DFT results

crystal; space group; system; theory; remark; result; measured
Hf2ZrS4Te2; C2/m; -; r²SCAN+D3(BJ); -; "Voigt–Reuss–Hill shear modulus 19.70 GPa; Young's modulus E in the Hill approximation 48.35 GPa; highest Gamma-point phonon wavenumber of the calculated cell 316.7 cm⁻¹; ν (Hill average) 0.227; longitudinal sound velocity vl (polycrystalline) 3.088 km/s; polycrystalline transverse sound velocity 1.835 km/s"; -
ordered Ga0.5Al0.5P0.75As0.25(010); Cm, monoclinic; 9.8 Å film; HSE06@PBE; -; computed direct band gap 1.994 eV; -
ZnSe (zinc selenide); P4/nmm, tetragonal; sheet, 2 layers; PBE+D3(BJ); -; cleavage energy 0.40 J m⁻²; -
Si2GeC(010); Cm, monoclinic; 8.6 Å film; optB88-vdW; doubtful: it includes the strain energy of another functional's geometry; E_surf 0.74 J m⁻²; -
KLaTi2O6; I-42m; (100) surface, 5.5 Å film; HSE03; -; IP 5.88 eV; -
PbBr2; P3m1; neutral Br-on-Pb antisite (site 2 of 3), 36-atom cell; HSE03; -; "computed widest band gap in the vicinity of the Fermi level 1.761 eV; computed energy of the lowest unoccupied state relative to the highest occupied state 0.084 eV; total magnetic moment per cell 1 μ_B; highest spin moment of any atom 0.258 μ_B"; undoped PbBr2 (Pnma): band gap = 4.23 eV (from exciton spectrum)
fcc silver; -; -; r²SCAN+D4; -; atomic volume 17.1 A^3/atom; volume = 17.06 Å³/atom (diffraction)
trigonal tellurium(10-11); P3121, trigonal; 15.8 Å film; PBEsol; -; computed band gap Eg 0.00 eV; bulk Te (P3121): band gap = 0.32 eV (300 K, direct)
Nb2Se3; P21/m, monoclinic; -; PBEsol; -; density of states N(E) averaged over approximately EF ± 0.2 eV 0.489 states/eV per atom; -
ordered Hf0.5Zr0.5O2; Pc, monoclinic; -; LDA; -; "computed widest band gap in the vicinity of the Fermi level 3.712 eV; computed energy of the lowest unoccupied state relative to the highest occupied state 3.712 eV"; -
Ta2NbC3; Immm; (001) surface, 9.5 Å film; PBE; -; work function φ 4.02 eV; -
ThCo2As2; P4/nmm; (100) surface, 4.1 Å film; PBEsol; -; highest spin moment of any atom 0.000 μ_B; -
1T-tin diselenide; -; sheet, 2 layers; PBEsol+D3(BJ); -; hole effective mass (harmonic mean over directions) 0.323 m₀; -
lakargiite (calcium zirconate); -; -; PBE; -; E_form -3.33 eV/atom; formation enthalpy = -1766.9 kJ/mol (298 K)
RbCsTeBr6; F-43m, cubic; -; PBEsol; -; "hole effective mass (harmonic mean over directions) 1.938 m₀; Voigt–Reuss–Hill shear modulus 7.08 GPa; Young's modulus E in the Hill approximation 18.03 GPa; highest Gamma-point phonon wavenumber of the calculated cell 204.5 cm⁻¹; ΔH_mix relative to Rb2TeBr6 (Fm-3m) and Cs2TeBr6 (Fm-3m) 0.564 meV atom⁻¹; ν (Hill average) 0.274"; -
PtSeTe(11-20); P3m1, trigonal; 9.8 Å film; PW91; -; work function φ 4.68 eV; -
IrTiO4; Cmmm, orthorhombic; v_O[0] (next to 2 Ir and 1 Ti), 24-atom cell; r2SCAN; -; density of states N(E) averaged over approximately EF ± 0.4 eV 0.426 states/eV per atom; -
Na3Cl2Br(11-20); P-6m2, hexagonal; 4.0 Å film; PBE; -; "average nearest-neighbour interatomic distance 2.670 Å; distance between the top and bottom atomic planes of the slab 2.680 Å; shortest interatomic distance 2.628 Å"; -
MnB2 (manganese diboride); P6/mmm, hexagonal; -; PBEsol; -; "density of states N(E) averaged over approximately EF ± 0.4 eV 0.269 states/eV per atom; highest spin moment of any atom 2.178 μ_B"; ordered moment = 2.6 μB (for Mn, by neutron diffraction)
FeNi; Pmma, orthorhombic; -; r2SCAN; -; "density of states N(E) averaged over approximately EF ± 0.2 eV 0.539 states/eV per atom; mean Fermi speed 4.733 10⁵ m/s; spin polarization around the Fermi energy -51.31 %; highest spin moment of any atom 3.031 μ_B"; Fe0.5Ni0.5 (alloy, Fm-3m): ordered moment = 2.54 μB (single crystal, for Fe, 300 K, disordered, neutron scattering)
ordered In0.5Al0.5Sb0.5P0.5; Cm, monoclinic; -; HSE06; -; computed band gap Eg 1.73 eV; -
ordered NbMoSe2.5Te1.5; Pm, monoclinic; v_Se[0] (site 5 of 5), 24-atom cell; r²SCAN+rVV10; doubtful: the average over energy may be far from the value at the Fermi level itself, and can even change the other way; density of states N(E) averaged over approximately EF ± 0.4 eV 0.301 states/eV per atom; -
Al3Ag; C2/m, monoclinic; -; LDA; doubtful; density of states N(E) averaged over approximately EF ± 0.4 eV 0.311 states/eV per atom; -
ordered Hf2.5Zr0.5AlN; Cm, monoclinic; -; PBE; -; atomic volume 17.0 A^3/atom; -
WMoO6; Amm2; neutral F interstitial, 32-atom cell; PBE; -; computed energy of the lowest unoccupied state relative to the highest occupied state 0.000 eV; -
ZnHgSeTe; R3m; (11-20) surface, 6.6 Å film; PBE; -; IP 5.31 eV; -
ZnBeSTe(010); Cm, monoclinic; 5.8 Å film; PBEsol; -; EA 4.17 eV; -
Y2ScIn3N6; C2; -; WC; doubtful: it includes the strain energy of another functional's geometry; E_form -1.10 eV/atom; -
ordered Co2Hf0.5Zr0.5Si2(010); C2/m, monoclinic; 3.7 Å film; r2SCAN; -; work function φ 4.71 eV; -
CsRb3Li2In2Cl12; R3m; -; PBEsol; -; atomic volume 26.5 A^3/atom; -
Mg3ZnTe4; P-43m; Cl substituting for Te, 1 in 16; SCAN; doubtful: it includes the strain energy of another functional's geometry; substitution energy E_sub 0.25 eV; -
Hg2K; -; (110) film, about 9 Å thick; r2SCAN; doubtful; density of states N(E) averaged over approximately EF ± 0.2 eV 0.377 states/eV per atom; -